DFT results

Within DFT-r2SCAN, Sn$_{5}$Sb$_{6}$ (#65) is found to have a bulk modulus of 55 GPa. Th$_{2}$LuSi$_{6}$C$_{2}$N$_{9}$ (#100) was studied in DFT-r2SCAN, where its bulk modulus equals 146 GPa. Nb$_{2}$Ta$_{9}$HfC$_{6}$ (#157) was studied in DFT-r2SCAN, where its bulk modulus equals 257 GPa. Mo$_{2}$ScB$_{4}$P (#187) was studied in DFT-r2SCAN, where its bulk modulus equals 246 GPa. Within DFT-r2SCAN, MgHf2N3 (Immm) is found to have a bulk modulus of 237 GPa. Within r²SCAN+rVV10, BiInRbCs$_{2}$As (#46) is found to have a bulk modulus of 14 GPa. Within DFT-r2SCAN, Al$_{4}$As$_{2}$S$_{3}$ (#5) is found to have a bulk modulus of 51 GPa. wurtzite-derived magnesium germanium nitride was studied in DFT-r2SCAN, where its bulk modulus equals 162 GPa. Within DFT-r2SCAN, CoAs (Pnma) is found to have a bulk modulus of 162 GPa. Measurements on it find a bulk modulus of 123 GPa (MnP-type orthorhombic, high-pressure diffraction). Within DFT-r2SCAN, In$_{4}$RbAs$_{4}$ (#164) is found to have a bulk modulus of 42 GPa. Mo$_{2}$Nb$_{3}$B$_{12}$ (#166) was studied in DFT-r2SCAN, where its bulk modulus equals 283 GPa. Within r²SCAN+rVV10, copper antimony disulfide (CuSbS$_{2}$) (#15) is found to have a bulk modulus of 41 GPa. In the lab, CuSbS2 (Pnma) shows a bulk modulus of 49 GPa (single crystal, synchrotron single-crystal XRD in neon).